First-principles data

compound & symmetry & case & functional & remark & result & measured \\
\hline
Ba2La2O5 (barium lanthanum oxide) & Pnma & - & r2SCAN & - & lattice thermal conductivity along a at 300 K by the Boltzmann equation in r2SCAN 1.19 W/(m K); lattice thermal conductivity along b at 300 K by the Boltzmann equation in r2SCAN 1.10 W/(m K); lattice thermal conductivity along c at 300 K by the Boltzmann equation in r2SCAN 1.23 W/(m K); free path beyond which half of the heat is carried at 300 K by the Boltzmann equation in r2SCAN 6.8 nm; mean lattice thermal conductivity with one isotope of each element at 300 K by the Boltzmann equation in r2SCAN 1.18 W/(m K); share of the heat-carrying phonons' scattering that is by four-phonon collisions at 300 K by the Boltzmann equation in r2SCAN 13.7 % & - \\
olivine-type CaMgGeO4 & - & - & HSE06 & - & lattice thermal conductivity in its best direction at 300 K by the Boltzmann equation in HSE06 6.98 W/(m K) & - \\
Ti5O2 (titanium oxide) & C2/c & (001) surface & r2SCAN & - & surface energy 2.22 J/m2 & - \\
potassium pentasulfide (K2S5) & P212121 & - & r2SCAN+rVV10 & - & formation energy -0.72 eV/atom & formation enthalpy -469 kJ/mol (at 298 K, from a table of recommended values) \\
MgTi4N5 (magnesium titanium nitride) & Immm & - & r2SCAN & - & phonon-limited resistivity at 300 K along the best direction 27.77 μΩ cm & - \\
Mg2Pd6P (magnesium palladium phosphide) & Immm & (031) surface & r2SCAN & - & work function 4.47 eV & - \\
Sc5Rh15B (scandium rhodium boride) & P4/mmm & - & r2SCAN & - & volume 14.6 Å³/atom & - \\
LiMgBN2 & I-4m2 & - & HSE06 & - & lattice thermal conductivity in its best direction at 300 K by the Boltzmann equation in HSE06 34.94 W/(m K) & - \\
HgGaSbTe & R3m & - & Boltzmann equation in r2SCAN+rVV10 & - & mean width of the phonons, as a share of their frequency, in r2SCAN with dispersion forces at 300 K 4.5 % & - \\
Ta4W3Ru & Pmmm & - & the Boltzmann equation for a metal (on r2SCAN's electron-phonon coupling, with PBEsol's spin-orbit correction) & - & mean free path of electrons at 300 K in r2SCAN, with any correction for spin-orbit coupling 17.1 nm; phonon-limited resistivity at 300 K in r2SCAN, with any correction for spin-orbit coupling 7.94 μΩ cm; resistivity at 300 K of a square wire 8 nm wide in r2SCAN, with any correction for spin-orbit coupling 20.2 μΩ cm; Drude lifetime of the electrons at 300 K in r2SCAN, with any correction for spin-orbit coupling 21.0 fs; ratio of the highest to the lowest resistivity by direction 1.29; phonon-limited resistivity at 300 K along the best direction 6.96 μΩ cm & - \\
tricalcium uranate (Ca3UO6) & R-3 & (21-34) surface & r2SCAN & - & surface energy 1.07 J/m2 & - \\
Fe4CoAl2 & R-3m & (01-18) surface & r2SCAN & - & surface energy 2.22 J/m2 & - \\
Zr3TaCo8 & R3m & (0001) surface & r2SCAN & - & surface energy 2.41 J/m2 & - \\
K2ZnSi2O6 & C2221 & - & HSE06 & - & theoretical band gap 5.99 eV & - \\
iron(II) tantalate (FeTa2O6) & P42/mnm & - & Boltzmann equation in r2SCAN & without scattering by spins & ratio of the lattice thermal conductivity in r2SCAN at 300 K in the best direction to that in the worst 1.14; lattice thermal conductivity in r2SCAN at 300 K in the worst direction 5.25 W/(m K); mean lattice thermal conductivity at 300 K by the Boltzmann equation in r2SCAN 5.73 W/(m K) & - \\
iodosyl trifluoride (IOF3) & P212121 & - & HSE06+D3 & - & formation energy -1.20 eV/atom & - \\
MgGaAl intermetallic & Pnma & - & r2SCAN & - & shear modulus 30 GPa; Young's modulus 77 GPa & - \\
calcium zinc phosphate (CaZn2(PO4)2) & P-1 & - & HSE06 & - & net magnetic moment 0.00 μB/atom & - \\
PbGe4O9 & C2 & - & DD-r2SCANH with spin-orbit coupling & - & theoretical band gap 6.05 eV & - \\
CuAs (copper arsenide) & P63/mmc & - & r2SCAN & - & phonon-limited resistivity at 300 K along the best direction in r2SCAN 15.88 μΩ cm; ratio of the highest to the lowest resistivity by direction in r2SCAN 1.09; phonon-limited resistivity at 77 K by Ziman's formula in r2SCAN 3.30 μΩ cm; rise of the phonon-limited resistivity with temperature at 300 K in r2SCAN 0.348 % per K; Drude lifetime of the electrons at 300 K in r2SCAN 4.9 fs; plasma energy in r2SCAN 7.71 eV & - \\
double perovskite Sr2HoSbO6 & - & - & r2SCAN & - & volume 14.0 Å³/atom & - \\
LaRhSe3 (lanthanum rhodium selenide) & Pnma & - & HSE06 & - & theoretical least direct gap 0.71 eV & - \\
Cs6ScS4 (cesium scandium sulfide) & P63mc & - & r2SCAN+rVV10 & - & least plasma energy over polarisations 0.10 eV; ratio of the second-greatest to the greatest of the three principal plasma energies 0.09; share of sunlight that a flat surface absorbs 88 %; transmittance of daylight through a film 10 nm thick 94 %; plasmonic quality −ε1/ε2 at 633 nm 0.00; reflectance at 633 nm 8 % & - \\
Ag4HgGe2S7 & Cc & - & r2SCAN & - & volume 22.7 Å³/atom & volume 22.32 Å³/atom (diffraction) \\